First-principles data

Ga5AlN6 (R3, No. 146)
functional: GLLB-SC
calculated maximum gap around the Fermi energy: 3.698 eV
calculated energy separation between the highest filled and lowest empty states: 3.698 eV

hexagonal ZnSe, Zn-site Fe (FeZn), +2% equibiaxial strain parallel to (0001), Fe doping level 12.5%
functional: DFT-HSE06
remark: doubtful
calculated maximum gap around the Fermi energy: 2.097 eV
experimental value: undoped ZnSe (wurtzite, P63mc): band gap = 2.83 eV (300 K, direct)

Ga2AlAs3 (Pm, No. 6), neutral antisite Ga on the Al sublattice (GaAl) (site 2 of 2), 24-atom supercell
functional: DFT-PBE
calculated maximum gap around the Fermi energy: 0.491 eV
calculated energy separation between the highest filled and lowest empty states: 0.491 eV

ordered Ge1.5Si1.5N4 (P-6, No. 174)
functional: DFT (LDA)
calculated maximum gap around the Fermi energy: 3.043 eV
calculated energy separation between the highest filled and lowest empty states: 3.043 eV

Au3AsS3 (R3c, No. 161)
functional: HSE06@PBE
calculated maximum gap around the Fermi energy: 1.920 eV
calculated energy separation between the highest filled and lowest empty states: 1.920 eV

ordered W0.5Mo0.5S1.5Se0.5 (Pm, No. 6)
functional: PBE+D3(BJ)
calculated maximum gap around the Fermi energy: 0.797 eV
calculated energy separation between the highest filled and lowest empty states: 0.797 eV

rhombohedral LiNbO3 (R3c, No. 161)
functional: DFT-r2SCAN
calculated maximum gap around the Fermi energy: 3.874 eV
calculated energy separation between the highest filled and lowest empty states: 3.874 eV
experimental value: band gap = 4.0 eV (approximate)

S (P3221), Se substituting for S, 1 in 27
functional: RPBE+D3
calculated maximum gap around the Fermi energy: 2.442 eV
calculated energy separation between the highest filled and lowest empty states: 2.442 eV
experimental value: undoped S (Fddd): band gap = 2.5 eV

HgZnO2 (P3m1), P substituting for O (4-fold site), 1 in 18
functional: WC
calculated maximum gap around the Fermi energy: 0.267 eV
calculated energy separation between the highest filled and lowest empty states: 0.000 eV

InAl2P2As (P3m1, No. 156)
functional: DFT-HSE06
calculated maximum gap around the Fermi energy: 2.284 eV
calculated energy separation between the highest filled and lowest empty states: 2.284 eV

Cr2F5 (C2/c), neutral Cu interstitial, 28-atom cell
functional: HSEsol
calculated maximum gap around the Fermi energy: 1.820 eV
calculated energy separation between the highest filled and lowest empty states: 0.256 eV
net spin magnetic moment per cell: 29 μB
maximum local spin moment: 3.088 μB

ordered AlP0.4As0.4Sb0.2 (Imm2, No. 44), P-site Sn (SnP) (site 1 of 2), site fraction 1/6
functional: DFT-r2SCAN
remark: doubtful: the moment doesn't fit the electron count, so bands are partly filled on this k-mesh
calculated maximum gap around the Fermi energy: 1.169 eV
calculated energy separation between the highest filled and lowest empty states: 0.000 eV

SnSSe (P3m1, No. 156)
functional: DFT (LDA)
calculated maximum gap around the Fermi energy: 0.329 eV
calculated energy separation between the highest filled and lowest empty states: 0.329 eV
experimental value: SnSSe (alloy, P-3m1): band gap = 1.59 eV (nanostructure, diffuse reflectance)

ordered Si0.5Ge0.5 (C2/m, No. 12), Ge-site Sb (SbGe) (site 3 of 3), 16.7% Sb substitution
functional: DFT-r2SCAN
calculated maximum gap around the Fermi energy: 0.690 eV
calculated energy separation between the highest filled and lowest empty states: 0.000 eV
experimental value: Si0.5Ge0.5 (alloy, amorphous): optical gap = 1.43 eV (film, hydrogenated a-Si,Ge:H, about 50 at.% Ge, magnetron sputtered, Tauc plot)

In3Ga4P5As2 (Cm, No. 8), In-site Sn (SnIn) (site 3 of 3), 16.7% Sn substitution
functional: DFT-r2SCAN
calculated maximum gap around the Fermi energy: 0.957 eV
calculated energy separation between the highest filled and lowest empty states: 0.000 eV

ordered Hf0.5Ti0.5CoSb (R3m, No. 160)
functional: DFT-PBE
calculated maximum gap around the Fermi energy: 1.134 eV
calculated energy separation between the highest filled and lowest empty states: 1.134 eV

cooperite (PtS), at a (001) biaxial strain of -1%
functional: HSE06@PBE
calculated maximum gap around the Fermi energy: 1.510 eV
calculated energy separation between the highest filled and lowest empty states: 1.510 eV
experimental value: unstrained PtS (P42/mmc): optical gap = 1.4 eV (at an unstated temperature, by diffuse reflectance)

Mg2BiSb3O12 (Cmm2)
functional: DFT-HSE06
calculated maximum gap around the Fermi energy: 2.155 eV
calculated energy separation between the highest filled and lowest empty states: 2.155 eV

In3Ga2AlN6 (Cm), neutral Ga-on-In antisite (site 2 of 3), 36-atom cell
functional: HSE06@PBE
calculated maximum gap around the Fermi energy: 1.789 eV
calculated energy separation between the highest filled and lowest empty states: 1.789 eV

Zn3S2Se (P3m1, No. 156), Zn-site Cd (CdZn) (site 6 of 6), site fraction 1/18
functional: DFT-r2SCAN
calculated maximum gap around the Fermi energy: 1.944 eV
calculated energy separation between the highest filled and lowest empty states: 1.944 eV

γ-GaSe (R3m)
functional: HSE06@PBE
calculated maximum gap around the Fermi energy: 1.496 eV
calculated energy separation between the highest filled and lowest empty states: 1.496 eV
experimental value: band gap = 2.01 eV (295 K, photoluminescence peak)

Ba3Al2TiO8 (Cm, No. 8), neutral vacancy on the O sublattice (VO) (site 8 of 8), 28-atom supercell
functional: SCAN
calculated maximum gap around the Fermi energy: 1.769 eV
calculated energy separation between the highest filled and lowest empty states: 0.516 eV

Cu2O (Pn-3m)
functional: DFT-PBEsol
calculated maximum gap around the Fermi energy: 0.523 eV
calculated energy separation between the highest filled and lowest empty states: 0.523 eV
experimental value: band gap = 2.17 eV (cuprite)

ordered YTa0.5Nb0.5O4 (C2, No. 5), Y-site Ba (BaY) (site 1 of 2), site fraction 1/4
functional: DFT-HSE06
calculated maximum gap around the Fermi energy: 4.194 eV
calculated energy separation between the highest filled and lowest empty states: 0.282 eV
net spin magnetic moment per cell: 1 μB
maximum local spin moment: 0.311 μB

NaGeTaO5 (C2/c, No. 15)
functional: DFT-r2SCAN
calculated maximum gap around the Fermi energy: 4.002 eV
calculated energy separation between the highest filled and lowest empty states: 4.002 eV

zinc-blende CdSe (F-43m), Ag substituting for Cd, 1 in 16
functional: HSEsol
remark: doubtful
calculated maximum gap around the Fermi energy: 0.882 eV
net spin magnetic moment per cell: 1 μB
experimental value: undoped CdSe (sphalerite, F-43m): band gap = 1.7 eV (300 K, direct)

MgSiAs2O8 (Amm2, No. 38), neutral vacancy on the O sublattice (VO) (site 3 of 4), 24-atom supercell
functional: HSE06@PBE
calculated maximum gap around the Fermi energy: 3.970 eV
calculated energy separation between the highest filled and lowest empty states: 3.970 eV

Hg3SeTe2 (P3m1, No. 156), neutral vacancy on the Te sublattice (VTe) (site 1 of 2), 24-atom supercell
functional: B3LYP
remark: doubtful: the k-mesh, or the interpolation on it, may be too coarse
calculated maximum gap around the Fermi energy: 0.764 eV
calculated energy separation between the highest filled and lowest empty states: 0.764 eV

2H-MoS2 (P63/mmc), Nb substituting for Mo, under +1.5% of biaxial strain in the (0001) plane, 1 in 8
functional: PBE+rVV10L
calculated maximum gap around the Fermi energy: 0.436 eV
calculated energy separation between the highest filled and lowest empty states: 0.000 eV

ordered Ga0.375Al0.625Sb (Cm, No. 8)
functional: DFT-r2SCAN
calculated maximum gap around the Fermi energy: 0.772 eV
calculated energy separation between the highest filled and lowest empty states: 0.772 eV

ordered W0.5Mo0.5O3 (P4mm, No. 99), neutral vacancy on the O sublattice (VO) (next to 1 Mo), 32-atom supercell
functional: DFT-PBE
calculated maximum gap around the Fermi energy: 0.266 eV
calculated energy separation between the highest filled and lowest empty states: 0.000 eV

antifluorite K2PtCl6, K-site Cs (CsK), site fraction 1/8
functional: HSE06@PBE
calculated maximum gap around the Fermi energy: 3.221 eV
calculated energy separation between the highest filled and lowest empty states: 3.221 eV